DFT results

When a (1 0 0) slab of Sr$_3$Au$_2$In$_7$ (C2/m, no. 12) (10.0 Å thick) is calculated with DFT-HSE06, the computed band gap is 0.00 eV.
In the lab, bulk RuAl2 (Fddd) shows a band gap of 0.3 eV (polycrystal, 95% dense, Arrhenius fit of resistivity above 500 K). We ran HLE16 on the (100) surface of RuAl2 (Fddd) (10.6 Å film) and found that its computed band gap is 0.00 eV.
When Cr$_2$Rh$_3$Zn (P4/mmm, no. 123) is calculated with HSE12s, the computed band gap is 0.00 eV.
When BaCuAuP$_4$ (Fdd2, no. 43) is calculated with DFT-r2SCAN, the computed band gap is 0.46 eV.
We ran TASK on CaZnTa2N2O4 (I-42m) and found that its computed band gap is 1.98 eV.
When a 2D form of RhTeBr (P3m1, no. 156) (2 layers thick) is calculated with r²SCAN+D3(BJ), the computed band gap is 0.76 eV.
We ran rMS-RPBEl on a (1 0 0) slab of LiMgBN$_2$ (I$\bar{4}$m2, no. 119) (7.6 Å thick) and found that its computed band gap is 2.87 eV.
When the (001) surface of θ-CuGa2 (P4/mmm) (11.5 Å film) is calculated with r²SCAN+D3(BJ), the computed band gap is 0.00 eV.